| formula | symmetry | method | remark | ΔE$_{f}$ [eV atom⁻¹] | lab value |
|---|---|---|---|---|---|
| AgCu5Al6 | Pmmm | r2SCAN | - | -0.13 | - |
| V$_{9}$Re$_{4}$As | P6$_{3}$/mmc | PBE | - | 0.01 | - |
| Sn$_{4}$Ge$_{5}$C | R3m | PBEsol | - | 0.40 | - |
| Pb$_{2}$SrHfO$_{6}$ | Fm$\bar{3}$m | SevenNet-l3i5 (machine-learned potential) | - | -1.67 | - |
| LiBiO$_{3}$ | R$\bar{3}$c | LDA | doubtful: it includes the strain energy of another functional's geometry | -1.50 | - |
| MnNi$_{2}$SnS$_{6}$ | Cm | LDA | doubtful: it includes the strain energy of another functional's geometry | -0.49 | - |
| Al$_{3}$PAs$_{2}$ | Cm | WC | - | -0.50 | - |
| Sr$_{4}$Nb$_{2}$O$_{9}$ | P$\bar{3}$m1 | PBE | - | -2.87 | - |
| MnAuAl4 | I422 | SevenNet-0 (machine-learned potential) | doubtful: it relaxed to a cell whose proportions differ from the given one's by over 8% | -0.27 | - |
| Fe3Al | Fm-3m | PBE | - | -0.19 | formation enthalpy -78 kJ/mol (assessed experimental data) |
| cubic V$_{4}$GaS$_{8}$ | - | r2SCAN | - | -1.14 | - |
| Fe$_{2}$Co$_{2}$Pd | R3m | PBEsol | doubtful: two programs disagree under PBEsol | 0.11 | - |
| Pb$_{2}$NiSe$_{2}$Te | P3m1 | MACE-MPA-0 (machine-learned potential) | doubtful: it relaxed to a cell whose proportions differ from the given one's by over 8% | -0.30 | - |
| γ-TiAl | P4/mmm | LDA | - | -0.45 | formation enthalpy -72.7 kJ/mol |
| WMo | R$\bar{3}$m | LDA | - | 0.40 | - |
| HfSiGe$_{2}$ | P$\bar{4}$m2 | SCAN | doubtful: it includes the strain energy of another functional's geometry | 0.38 | - |
| TiNbN2 | Pmm2 | PBEsol | - | -1.48 | - |
| AlTaO4 | P21 | PBEsol | - | -2.95 | - |
| Mo2Si3Ge | Amm2 | AM05 | - | -0.54 | - |
| GaScSi$_{2}$O$_{7}$ | C2 | PBEsol | - | -2.84 | - |
| GeHf$_{2}$O$_{6}$ | C222 | SevenNet-0 (machine-learned potential) | - | -2.77 | - |
| CdHgSTe | Pmm2 | r2SCAN | - | -0.40 | - |
| Rb$_{5}$Co$_{2}$FeO$_{6}$ | I$\bar{4}$2d | PBE+U | - | -1.50 | - |
| Hf3Zr3Al6C10 | P-3m1 | PET-OMAD-S (machine-learned potential) | - | -0.61 | - |